When SrTiO3 (Pm-3m) is measured, the formation enthalpy is -400.9 kcal/mol (298 K).
Q: What does r²SCAN0 give for cubic strontium titanium oxide?
A: The formation energy per atom is -3.51 eV/atom.

As measured, WSi2 (I4/mmm) has a volume of 13.48 Å³/atom (diffraction).
Q: What does PBE0 give for tetragonal WSi2 [I4/mmm]?
A: The mean atomic volume is 13.3 Å³/atom.